DFT results

formula & space group & system & theory & remark & result & experimental value \\
\hline
NaSb2Te4 & R-3m & - & r2SCAN+rVV10 & - & total magnetic moment per atom 0.00 μB per atom & - \\
Ti8O13 & C2/m & no spin & DFT (r2SCAN) & - & heat of formation -3.21 eV per atom & - \\
orthorhombic Gd$_{2}$TiO$_{5}$ & - & - & r2SCAN+U & - & mean free path at which the normalized cumulative κ$_{ph}$ reaches 0.5 at 300 K in r²SCAN+U BTE calculations 74.2 nm; four-phonon contribution to the total scattering rate of heat-carrying phonons at 300 K (BTE, r2SCAN+U) 3.3 % & - \\
Co2VGe & Fm-3m & - & phonons alone in PBEsol, with the spins held in order, at 300 K & - & electron MFP for e-ph scattering ℓ$_{e}$-ph(300 K) 1.3 nm; phonon-limited electrical resistivity at 300 K 98.66 μΩ-cm & - \\
Ir1 O4 Sr2 & #139 & (110) slab & DFT (r2SCAN) & - & E$_{surf}$ 1.00 J m⁻² & - \\
Ir1 La3 Sn1 & #62 & - & DFT (r2SCAN) & - & V/N 33.2 A^3/atom & - \\
Mg1 Ti3 & #194 & - & DFT (r2SCAN) & - & calculated E$_{g}$ 0.00 eV & - \\
As2 Hf3 & #62 & (001) slab & DFT (r2SCAN) & - & work function φ 3.74 eV & - \\
Sc2 Sn1 Te4 & #12 & - & r2SCANh & - & total magnetic moment per atom 0.00 μB per atom & - \\
Ni2 O9 V4 & #9 & - & r2SCAN+U & - & shear modulus G 89 GPa; Young's modulus (Y) 233 GPa & - \\
Be1 N4 Si2 Zn1 & #82 & - & hybrid DFT (HSE06) & - & lattice contribution to the a-axis thermal conductivity at 300 K (HSE06 + BTE) 49.51 W m⁻¹ K⁻¹; lattice thermal conductivity along the b axis at 300 K from the Boltzmann transport equation with HSE06 49.51 W m⁻¹ K⁻¹; HSE06 lattice thermal conductivity κ$_{lat}$ in the c direction at 300 K from the phonon Boltzmann equation 62.18 W m⁻¹ K⁻¹; phonon mean free path at 50% cumulative lattice thermal conductivity at 300 K (BTE, HSE06) 222.9 nm; mean lattice contribution to the thermal conductivity at 300 K with all elements monoisotopic (Boltzmann equation, HSE06) 59.25 W m⁻¹ K⁻¹; fraction of the scattering of heat-carrying phonons arising from four-phonon (4ph) processes in an HSE06 Boltzmann transport calculation at 300 K 2.0 % & - \\
Ca1 Cu10 Zn2 & #69 & (012) slab & DFT (r2SCAN) & - & work function φ 4.13 eV & - \\
As1 Ba1 F1 Zn1 & #129 & - & DFT (r2SCAN) & - & r2SCAN high-frequency relative permittivity 6.95 & - \\
TmCrO3 & Pnma & - & r2SCAN+U & 4f levels left out & calculated E$_{g}$^dir 3.08 eV; calculated E$_{g}$ (with SOC) 3.01 eV & band gap = 3.29 eV (powder, UV-Vis diffuse reflectance), optical gap = 3.29 eV (from a Tauc plot for a direct gap, at an unstated temperature, by diffuse reflectance, on a powder) \\
tetragonal zircon BiVO$_{4}$ & #141 & - & DFT (r2SCAN) & - & heat of formation -2.12 eV per atom & - \\
Se9 Ta2 & #2 & - & derived from AMSET without the carriers' screening of phonons (r2SCAN's bands fitted to HSE06's, with spin-orbit coupling), and from the phonons' Boltzmann equation (r2SCAN+rVV10) & - & maximum n-type thermoelectric figure of merit at 300 K using the computed κ$_{L}$ 0.13 & - \\